DFT results

In experiments on AuAl2 (Fm-3m), the volume is 18.00 Å³/atom (diffraction).
Q: What does EAM (force field) give for purple plague (AuAl2)?
A: The mean atomic volume is 19.9 A^3/atom.

Task: estimate the PBE+D3(BJ) result for a two-dimensional (2D) nanosheet of InGaSSe (space group #156) (3 layers).
Answer: electron band mass 0.19 m0

Task: estimate the PBEsol result for B substituting for C (site 3 of 6) in NbSi5C6 (space group P3m1) (4.17% B).
Answer: near-Fermi-level density of states (DOS, window half-width ≈ 0.4 eV) 0.169 states/eV per atom

Task: estimate the PET-MAD-S 1.6 (machine-learned potential) result for the (11-20) face of AuCuSn2 (space group #164) (8.5 Å film).
Answer: γ_surf 0.85 J/m^2

Q: What does PET-OMAD-S (machine-learned potential) give for the (11-20) face of AuGaPAs (space group #160) (3.9 Å film)?
A: The γ_surf is 0.58 J/m^2.

Q: What does PET-OMat-S (machine-learned potential) give for a two-dimensional (2D) nanosheet of As2Se3 (space group #12) (1 layer) (remark: doubtful: it includes the strain energy of another functional's geometry)?
A: The ΔHf is -0.11 eV per atom.

When bulk ZnF2 (P42/mnm) is measured, the band gap is 7.0 eV.
Task: estimate the HSE06@PBE result for the (001) face of rutile ZnF2 (space group #136) (6.3 Å film).
Answer: calculated bandgap energy 6.28 eV

Task: estimate the PBE result for the (001) face of Ta4N5 (space group #87) (4.3 Å film).
Answer: workfunction 3.08 eV

Task: estimate the PET-OMAD-S (machine-learned potential) result for the (010) face of WMo2 (space group #65) (6.6 Å film).
Answer: γ_surf 3.31 J/m^2

Q: What does LDA give for the (110) face of Heusler Ni2MnIn (8.6 Å film)?
A: The near-Fermi-level density of states (DOS, window half-width ≈ 0.2 eV) is 0.699 states/eV per atom, the spin polarisation in the vicinity of the Fermi level is -14.11 % and the largest on-site spin moment is 3.766 Bohr magnetons.

Q: What does r²SCAN give for CoNiGeSi (space group #4) (remark: doubtful: it includes the strain energy of another functional's geometry)?
A: The ΔHf is -0.24 eV per atom.

Q: What does PBE+D3 give for NaLaO2 (space group #166)?
A: The calculated bandgap energy is 4.06 eV.

Task: estimate the PBEsol result for a neutral Cd-site vacancy (V(Cd)) (site 4 of 5) in Cd5Zn5S2Te8 (space group #1) (40-atom cell, from the pure elements).
Answer: defect formation enthalpy ΔHf 2.05 eV

Q: What does PBEsol give for the (10-10) surface of Ti2Ga (space group P63/mmc) (15.5 Å film)?
A: The near-Fermi-level density of states (DOS, window half-width ≈ 0.2 eV) is 1.421 states/eV per atom.

Q: What does PBE give for LaTi3Si4 (space group #6)?
A: The near-Fermi-level density of states (DOS, window half-width ≈ 0.4 eV) is 0.637 states/eV per atom.

When CuO (C2/c) is measured, the volume is 10.13 Å³/atom (diffraction).
Q: What does PBEsol give for CuO (space group P42/mmc)?
A: The mean atomic volume is 10.7 A^3/atom.

Task: estimate the PBE+D3(BJ) result for a slab cut parallel to the (001) plane of AlCu (about 13 Å thick (on the ordered crystal's own axes)).
Answer: workfunction 4.29 eV

Task: estimate the r2SCAN+D3(BJ) result for Bi substituting for S (site 1 of 4) in NbMoS4 (space group Cm) (1 in 24).
Answer: lattice parameter a 12.46 Å, b lattice parameter 3.255 Å, lattice parameter c 5.621 Å, average of the 3 shortest interatomic distances from the doping site 2.990 Å and change in average atomic volume 1.493 %

Task: estimate the HSE06@PBE result for the (010) face of InGaS3 (space group #8) (5.8 Å film).
Answer: VBM depth below vacuum 7.03 eV

Q: What does PW91 give for WC-type NbN?
A: The near-Fermi-level density of states (DOS, window half-width ≈ 0.2 eV) is 0.116 states/eV per atom.

Task: estimate the r²SCAN result for the (11-20) face of RbO3Br (space group #160) (12.3 Å film).
Answer: γ_surf 0.22 J/m^2

Task: estimate the PBE+D4 result for the (101) face of θ-Al2Cu (5.7 Å film).
Answer: workfunction 4.46 eV

Task: estimate the LDA result for the (11-20) face of CSi3 (space group #156) (6.7 Å film) (remark: doubtful: it includes the strain energy of another functional's geometry).
Answer: γ_surf 0.93 J/m^2

Q: What does PBE give for a neutral As-on-In antisite (As(In)) in InAlPAs (space group #25) (32-atom cell, from the pure elements)?
A: The defect formation enthalpy ΔHf is 1.63 eV.